With r2SCAN, we obtain for CrB-type VB (-0.75% [100] uniaxial strain) a D(E) averaged from about 0.2 eV below to about 0.2 eV above E_F of 0.288 states/eV per atom, an average Fermi velocity of 4.198 10⁵ m/s, a strain energy E_s of 0.784 meV per atom and a uniaxial stress σ (positive in tension) of -3.651 GPa.
Calculations on Ba2Fe2OSe2Cl2 (No. 139) with PBEsol yield a D(E) averaged from about 0.2 eV below to about 0.2 eV above E_F of 0.410 states/eV per atom, a spin polarisation in the vicinity of the Fermi level of -69.30 %, a Voigt–Reuss–Hill shear modulus of 17.56 GPa, a polycrystalline Young's modulus (Hill) of 48.07 GPa, a second-order elastic constant C11 of 86.11 GPa and a second-order elastic constant C12 of 82.70 GPa.
Calculations on Fe2TeSeS2 (No. 6) (at 4 GPa) with LAK yield a D(E) averaged from about 0.2 eV below to about 0.2 eV above E_F of 0.088 states/eV per atom.
Calculations on BaMgZn2 (No. 160) with HSE06 yield a D(E) averaged from about 0.2 eV below to about 0.2 eV above E_F of 0.554 states/eV per atom and an average Fermi velocity of 4.953 10⁵ m/s.
With r2SCAN, we obtain for ZrMo2Se4Te2 (No. 8) a D(E) averaged from about 0.2 eV below to about 0.2 eV above E_F of 0.470 states/eV per atom.
With r2SCAN-L, we obtain for Pt2Cu3Al5 (No. 123) a D(E) averaged from about 0.2 eV below to about 0.2 eV above E_F of 0.267 states/eV per atom.
With PBEsol, we obtain for PtInSi (No. 129) (+1.5% [110] uniaxial strain, lateral dimensions fixed) a D(E) averaged from about 0.2 eV below to about 0.2 eV above E_F of 0.339 states/eV per atom, a strain energy E_s of 2.299 meV per atom and a uniaxial stress σ (positive in tension) of 2.448 GPa.
Calculations on ZrTl6 (No. 225) (in the unit cell of ZrIn6) with MS2 (remark: doubtful) yield a D(E) averaged from about 0.2 eV below to about 0.2 eV above E_F of 0.442 states/eV per atom.
With LDA (VWN), we obtain for MnPd2Zn (No. 225) a D(E) averaged from about 0.2 eV below to about 0.2 eV above E_F of 0.585 states/eV per atom, an average Fermi velocity of 4.854 10⁵ m/s, a spin polarisation in the vicinity of the Fermi level of -40.05 % and a maximum atom-resolved spin moment of 3.716 μ_B.
With r2SCAN, we obtain for Ag3InSnBi (No. 146) a D(E) averaged from about 0.2 eV below to about 0.2 eV above E_F of 0.340 states/eV per atom.
Calculations on cubic Sr2FeMoO6 with PBEsol yield a D(E) averaged from about 0.2 eV below to about 0.2 eV above E_F of 0.170 states/eV per atom, a spin polarisation in the vicinity of the Fermi level of -96.99 % and a maximum atom-resolved spin moment of 3.704 μ_B.
With r2SCAN, we obtain for Y4PAsSb2 (No. 10) (in the unit cell of Sc4PAsSb2) a D(E) averaged from about 0.2 eV below to about 0.2 eV above E_F of 0.136 states/eV per atom.
With r2SCAN, we obtain for Sn5Si4C (No. 44) a D(E) averaged from about 0.2 eV below to about 0.2 eV above E_F of 0.197 states/eV per atom.
Calculations on VFe3 (No. 139) with LDA (remark: doubtful) yield a D(E) averaged from about 0.2 eV below to about 0.2 eV above E_F of 0.961 states/eV per atom, an average Fermi velocity of 3.166 10⁵ m/s, a spin polarisation in the vicinity of the Fermi level of -43.20 % and a maximum atom-resolved spin moment of 2.134 μ_B.
With LDA+SOC, we obtain for WMoRuCu (No. 25) (at 10 GPa) a D(E) averaged from about 0.2 eV below to about 0.2 eV above E_F of 0.735 states/eV per atom and an average Fermi velocity of 3.920 10⁵ m/s.
Calculations on CeIrSn3 (No. 107) (in the unit cell of CeIrGe3) with LDA yield a D(E) averaged from about 0.2 eV below to about 0.2 eV above E_F of 1.811 states/eV per atom, a spin polarisation in the vicinity of the Fermi level of 47.01 % and a maximum atom-resolved spin moment of 0.338 μ_B.
Calculations on Pt2MoS4Se2 (No. 187) with LDA yield a D(E) averaged from about 0.2 eV below to about 0.2 eV above E_F of 0.441 states/eV per atom.
With PBEsol, we obtain for NiPt4Al5 (P3m1) (on the lattice of NiAg4Al5) a D(E) averaged from about 0.2 eV below to about 0.2 eV above E_F of 0.452 states/eV per atom.
Calculations on MnCo3Pt2Ni2 (No. 115) (at 4 GPa) with HSE06 yield a D(E) averaged from about 0.2 eV below to about 0.2 eV above E_F of 0.378 states/eV per atom, a spin polarisation in the vicinity of the Fermi level of -38.76 % and a maximum atom-resolved spin moment of 4.075 μ_B.
With r2SCAN+rVV10, we obtain for Fe6InGe (P4/mmm) a D(E) averaged from about 0.2 eV below to about 0.2 eV above E_F of 0.468 states/eV per atom, a spin polarisation in the vicinity of the Fermi level of -7.29 % and a maximum atom-resolved spin moment of 2.754 μ_B.
With LAK, we obtain for NiAs-type NbS (-3% [1-100] uniaxial strain) a D(E) averaged from about 0.2 eV below to about 0.2 eV above E_F of 0.641 states/eV per atom and an average Fermi velocity of 5.579 10⁵ m/s.
With PBEsol, we obtain for TaRuCo2 (No. 123) (+2.4% [100] uniaxial strain, lateral dimensions fixed) a D(E) averaged from about 0.2 eV below to about 0.2 eV above E_F of 1.067 states/eV per atom, an average Fermi velocity of 3.118 10⁵ m/s, a strain energy E_s of 8.558 meV per atom and a uniaxial stress σ (positive in tension) of 9.070 GPa.
With PBEsol, we obtain for MoSi2-type Ti2Pd (+0.5% [001] uniaxial strain) a D(E) averaged from about 0.2 eV below to about 0.2 eV above E_F of 0.626 states/eV per atom, an average Fermi velocity of 4.204 10⁵ m/s, a strain energy E_s of 0.091 meV per atom and a uniaxial stress σ (positive in tension) of 0.424 GPa.
With PBEsol, we obtain for Hf3V2C3N2 (No. 139) (in the unit cell of Hf3Nb2C3N2) a D(E) averaged from about 0.2 eV below to about 0.2 eV above E_F of 0.525 states/eV per atom, a Voigt–Reuss–Hill shear modulus of 150.9 GPa, a polycrystalline Young's modulus (Hill) of 360.8 GPa, a second-order elastic constant C11 of 430.3 GPa, a second-order elastic constant C12 of 117.0 GPa and a second-order elastic constant C13 of 85.64 GPa.
Calculations on BAl3N2As2 (No. 35) with vdW-DF-cx yield a D(E) averaged from about 0.2 eV below to about 0.2 eV above E_F of 0.239 states/eV per atom.
Calculations on Heusler TaCo2Al (+0.5% biaxial strain parallel to (001)) with PBEsol yield a D(E) averaged from about 0.2 eV below to about 0.2 eV above E_F of 0.419 states/eV per atom, an average Fermi velocity of 2.910 10⁵ m/s, a spin polarisation in the vicinity of the Fermi level of 20.41 %, a maximum atom-resolved spin moment of 0.976 μ_B, a strain energy E_s of 0.582 meV per atom and an average in-plane stress (tensile positive) of 1.609 GPa. Experimentally, unstrained TaCo2Al (Fm-3m) has an ordered moment of 0.75 μB (for Co).
With r2SCAN, we obtain for MoPt5 (P4/mmm) a D(E) averaged from about 0.2 eV below to about 0.2 eV above E_F of 1.158 states/eV per atom.
Calculations on SrAuSe2 (No. 12) with r2SCAN (remark: doubtful: the cells may differ in a second way, such as a distortion that only some of them made, so their differences needn't come from the stated change) yield a D(E) averaged from about 0.2 eV below to about 0.2 eV above E_F of 0.930 states/eV per atom and an average Fermi velocity of 2.340 10⁵ m/s.
Calculations on Mg6AgGa2 (P-62m) (on the lattice of Mg6CuGa2) with LDA yield a D(E) averaged from about 0.2 eV below to about 0.2 eV above E_F of 0.359 states/eV per atom.
With r2SCAN, we obtain for TiTa7 (No. 123) (+1% [001] uniaxial strain) a D(E) averaged from about 0.2 eV below to about 0.2 eV above E_F of 1.460 states/eV per atom, a strain energy E_s of 0.791 meV per atom and a uniaxial stress σ (positive in tension) of 1.300 GPa.
Calculations on Y3CuSe6 (No. 2) (+3% [001] uniaxial strain) with LDA yield a D(E) averaged from about 0.2 eV below to about 0.2 eV above E_F of 0.278 states/eV per atom, a strain energy E_s of 3.451 meV per atom and a uniaxial stress σ (positive in tension) of 1.217 GPa.
Calculations on YRuIr (Imma) with PBEsol (remark: doubtful: the average over energy may be far from the value at the Fermi level itself, and can even change the other way) yield a D(E) averaged from about 0.2 eV below to about 0.2 eV above E_F of 0.952 states/eV per atom.